Simulation summary

iseite (Mn<sub>2</sub>Mo<sub>3</sub>O<sub>8</sub>) | r²SCAN+U and HSE06 | high-frequency dielectric constant 5.86 | ionic dielectric constant 7.41 | refractive index (RI) 2.42 | birefringence δ 0.487 | sub-gap reflectivity R 0.172 | optical polarizability 22.1 Å³ per formula unit; vs experiment: electronic permittivity = 6.1 (single crystal, in the basal plane, oscillator fit of polarised infrared reflectivity)
CoO<sub>6</sub>P<sub>2</sub> (C2/c, no. 15) | HSE06 hybrid DFT | high-frequency dielectric constant 2.67 | refractive index (RI) 1.63 | birefringence δ 0.019 | sub-gap reflectivity R 0.058 | optical polarizability 9.16 Å³ per formula unit
Ag2ZnSiO4 (Pc) | r2SCAN meta-GGA | high-frequency dielectric constant 4.05 | ionic dielectric constant 5.42 | refractive index (RI) 2.01 | birefringence δ 0.017 | sub-gap reflectivity R 0.113 | optical polarizability 12.5 Å³ per formula unit
BaF<sub>22</sub>Sb<sub>2</sub>Xe<sub>5</sub> (Fmmm, no. 69) | HSE06 hybrid DFT | high-frequency dielectric constant 2.21 | refractive index (RI) 1.49 | birefringence δ 0.117 | sub-gap reflectivity R 0.038 | optical polarizability 39.7 Å³ per formula unit
yttrium tungsten oxide (Y<sub>5</sub>W<sub>2</sub>O<sub>12</sub>) (C2/m, no. 12) | HSE06 hybrid DFT | high-frequency dielectric constant 4.42 | refractive index (RI) 2.10 | birefringence δ 0.341 | sub-gap reflectivity R 0.126 | optical polarizability 32.0 Å³ per formula unit
gallium titanium tantalum oxide (GaTiTaO<sub>6</sub>) (P4<sub>2</sub>nm, no. 102) | r2SCAN meta-GGA (remark: has imaginary modes) | high-frequency dielectric constant 5.48 | refractive index (RI) 2.34 | birefringence δ 0.149 | sub-gap reflectivity R 0.161 | optical polarizability 13.7 Å³ per formula unit | max. polar LO freq. 823 cm^-1
cesium iron selenide (CsFe<sub>2</sub>Se<sub>3</sub>) (Cmcm, no. 63) | HSE06 hybrid DFT | high-frequency dielectric constant 6.01 | refractive index (RI) 2.45 | birefringence δ 0.601 | sub-gap reflectivity R 0.177 | optical polarizability 24.6 Å³ per formula unit
strontium yttrium silver sulfide (SrYAgS<sub>3</sub>) (C2/m, no. 12) | HSE06 hybrid DFT | high-frequency dielectric constant 5.64 | refractive index (RI) 2.37 | birefringence δ 0.026 | sub-gap reflectivity R 0.166 | optical polarizability 20.3 Å³ per formula unit
PbZrO3 (Pnma) | r2SCAN meta-GGA (remark: has imaginary modes) | high-frequency dielectric constant 5.93 | refractive index (RI) 2.43 | birefringence δ 0.028 | sub-gap reflectivity R 0.174 | optical polarizability 10.5 Å³ per formula unit | max. polar LO freq. 639 cm^-1; vs experiment: PbZrO3 (Pbam): electronic permittivity = 4.8, refractive index = 2.18 (at 589 nm, middle principal value)
BaP<sub>10</sub>Si<sub>7</sub> (P1, no. 1) | r2SCAN meta-GGA | high-frequency dielectric constant 10.0 | ionic dielectric constant 3.69 | refractive index (RI) 3.16 | birefringence δ 0.076 | sub-gap reflectivity R 0.270 | optical polarizability 66.7 Å³ per formula unit
AsLi<sub>3</sub>O<sub>4</sub> (Pmn2<sub>1</sub>, no. 31) | HSE06 hybrid DFT | high-frequency dielectric constant 2.60 | refractive index (RI) 1.61 | birefringence δ 0.020 | sub-gap reflectivity R 0.055 | optical polarizability 6.88 Å³ per formula unit
perovskite FeO<sub>3</sub>Y | HSE06 hybrid DFT | high-frequency dielectric constant 4.96 | refractive index (RI) 2.23 | birefringence δ 0.051 | sub-gap reflectivity R 0.144 | optical polarizability 7.67 Å³ per formula unit; vs experiment: size of the birefringence = 0.034 (single crystal, n_a - n_b, light along c, wavelengths 1100-1800 nm; later compensator data somewhat smaller, polarization rotation spectrum)
aluminum selenide (Al<sub>2</sub>Se<sub>3</sub>) (Cc, no. 9) | r2SCAN meta-GGA | high-frequency dielectric constant 5.34 | ionic dielectric constant 3.06 | refractive index (RI) 2.31 | birefringence δ 0.056 | sub-gap reflectivity R 0.157 | optical polarizability 17.9 Å³ per formula unit
HN<sub>2</sub>P (P2<sub>1</sub>2<sub>1</sub>2<sub>1</sub>, no. 19) | HSE06 hybrid DFT | high-frequency dielectric constant 3.44 | refractive index (RI) 1.85 | birefringence δ 0.106 | sub-gap reflectivity R 0.090 | optical polarizability 4.15 Å³ per formula unit
BaP4Te2 (Pnma) | HSE06 hybrid DFT | high-frequency dielectric constant 9.19 | refractive index (RI) 3.03 | birefringence δ 0.498 | sub-gap reflectivity R 0.254 | optical polarizability 33.4 Å³ per formula unit
Ba<sub>2</sub>BrP<sub>7</sub> (P2<sub>1</sub>/m, no. 11) | r²SCAN and r²SCAN+rVV10 | high-frequency dielectric constant 6.23 | ionic dielectric constant 4.92 | refractive index (RI) 2.50 | birefringence δ 0.070 | sub-gap reflectivity R 0.183 | optical polarizability 38.9 Å³ per formula unit